Calculated properties

## WMoS2Se2 (Pm, monoclinic)
PET-MAD-S 1.6+D3(BJ) (machine-learned potential) results
modulus of rigidity (Hill average): 35.74 GPa
Young's modulus (Voigt–Reuss–Hill average): 87.35 GPa
Poisson's ratio νH in the Hill approximation: 0.222

## Pt3Au (Pm-3m, cubic)
PBE results
DOS near EF (about ±0.4 eV): 1.040 states/eV per atom

## Mg3Cd (Pm-3m, cubic), (111) slab, 7.6 Å film
PBEsol results
WF: 3.92 eV

## Ta2CAl (R-3m), (11-20) surface, 9.2 Å film
PET-OMat-S (machine-learned potential) results
E_surf: 2.45 J/m2

## M'-YTaO4
LDA results
ΔEf: -3.66 eV/atom
expt.: formation enthalpy -2067 kJ/mol (M' monoclinic, powder, 298 K, oxide melt solution calorimetry with literature oxide enthalpies)

## FeSe (P6_3/mmc, hexagonal), (10-10) slab, 12.9 Å film
PBEsol results
WF: 4.97 eV
expt.: FeSe (P4/nmm): work function 5.05 eV (on the (001) face, by laser photoemission, on a cleaved crystal)

## C11b TaNi2, (001) slab, 15.6 Å film
PBEsol results
average nearest-neighbor distance ⟨dNN⟩: 2.553 Å
slab thickness between the outermost nuclei: 14.18 Å
minimum atomic pair distance r_min: 2.538 Å

## MgZrN2 (R-3m, rhombohedral), (10-10) slab, 4.7 Å film
PBE results
ionization energy: 3.57 eV

## MgAl2H8 (P-3m1, trigonal), 2D slab, 1 layer
r²SCAN+D3(BJ) results
conduction band minimum below the vacuum level: 2.75 eV

## Be4Te3Se (P-43m, cubic)
PBEsol+D3 results
reciprocal of the direction-averaged inverse hole effective mass: 0.280 mₑ

## AuGaGeTe4 (I-4, tetragonal), neutral Ge-site vacancy, 35-atom cell
PBE results
avg. 1NN radial relaxation around the defect (+ outward, − inward): -0.183 Å
greatest distance moved by any host atom: 0.183 Å

## SiGeO4 (Cmmm, orthorhombic), (100) slab, 12.3 Å film
PBE results
average nearest-neighbor distance ⟨dNN⟩: 1.783 Å
slab thickness between the outermost nuclei: 11.86 Å
minimum atomic pair distance r_min: 1.699 Å

## TaPbSe2 (P-6m2, hexagonal), W at the Ta position, 11.1% W
r2SCAN results
remark: doubtful
DOS near EF (about ±0.4 eV): 0.308 states/eV per atom

## Fe2Pt3Ni (P2/m, monoclinic)
SevenNet-0 (machine-learned potential) results
modulus of rigidity (Hill average): 50.98 GPa
Young's modulus (Voigt–Reuss–Hill average): 139.2 GPa
Poisson's ratio νH in the Hill approximation: 0.365
longitudinal sound speed in the polycrystalline material: 3.972 km s⁻¹
S-wave velocity of the polycrystalline material: 1.831 km s⁻¹
Debye temperature derived from elastic moduli: 256.3 K

## CdCuGe (Ima2), (010) surface, 6.3 Å film
PBEsol results
DOS near EF (about ±0.2 eV): 0.362 states/eV per atom

## TiSn3S8 (R-3m, rhombohedral), neutral S-site vacancy (next to 3 Sn), 24-atom cell, from the pure elements
PBEsol results
ΔEf: 1.12 eV

## GaAlAs2 (Pmc2_1, orthorhombic), (010) slab, 13.8 Å film
PBEsol+D3(BJ) results
conduction band minimum below the vacuum level: 3.93 eV

## GaB5As6 (Pmm2, orthorhombic), neutral B-site vacancy (site 3 of 3), 24-atom cell, from the pure elements
r²SCAN+D3(BJ) results
remark: doubtful: it includes the strain energy of another functional's geometry
ΔEf: 2.41 eV

## In2NP (P3m1, trigonal)
PBEsol results
DOS near EF (about ±0.2 eV): 0.127 states/eV per atom

## HfTiN2 (P4/mmm, tetragonal), (110) slab, 6.6 Å film
PBE results
DOS near EF (about ±0.2 eV): 0.427 states/eV per atom

## SnSi5C3Ge3 (P1, triclinic), Sb at the Ge position (site 1 of 3), 1 in 6
r²SCAN+SOC results
DOS near EF (about ±0.4 eV): 0.128 states/eV per atom

## AuCdSn2 (P-3m1, trigonal), (10-10) slab, 11.7 Å film
PET-MAD-S 1.6 (machine-learned potential) results
E_surf: 0.64 J/m2

## GaVC2 (P63mc), (11-20) surface, 8.2 Å film
WC results
ionization energy: 4.30 eV

## Cd6Te3SSe2 (Cm, monoclinic)
PBE+D3(BJ) results
ΔEf: -0.46 eV/atom